First-principles data

## In3Ga2AlP6 in P3m1, trigonal, -2.4% isotropic strain within the (0001) plane
PET-MAD-S 1.6+D3(BJ) (machine-learned potential) results
average volume per atom: 22 Å³/atom

## CuGaPCl in R3m, rhombohedral, under uniaxial strain of +3% in the [0001] direction
DFT (PBE) results
average volume per atom: 21 Å³/atom

## Ti2AlN in P63/mmc, -1% biaxial strain in the (10-10) plane
SevenNet-0 (machine-learned potential) results
average volume per atom: 13 Å³/atom

## B2 TaRu
optB88-vdW results
average volume per atom: 16 Å³/atom
experiment: volume 16.19 Å³/atom (diffraction)

## BaSrTi2O6 in Fm-3m, cubic
SevenNet-0 (machine-learned potential) results
average volume per atom: 13 Å³/atom

## Sc2Ti2Se7 in C2/m, monoclinic
LDA+U results
average volume per atom: 26 Å³/atom

## BaSnHf2O6 in P4/mmm, tetragonal, under 10 GPa pressure
SevenNet-0 (machine-learned potential) results
average volume per atom: 14 Å³/atom

## TiWC in P3m1
DFT (PBEsol) results
average volume per atom: 12 Å³/atom

## ordered Hf0.5Zr0.5O2 in Cmmm, orthorhombic
PET-OMAD-S (machine-learned potential) results
average volume per atom: 13 Å³/atom

## CaTiO3 in P4mm
SCAN results
average volume per atom: 12 Å³/atom
experiment: CaTiO3 (Pnma): volume 11.17 Å³/atom (diffraction)

## ordered Hf0.75Ti0.25O2 in Pmm2, orthorhombic
DFT (LDA) results
average volume per atom: 11 Å³/atom

## ScPb2SbO6 in Imm2, orthorhombic, -1.6% isotropic strain within the (100) plane
DFT (PBE) results
average volume per atom: 14 Å³/atom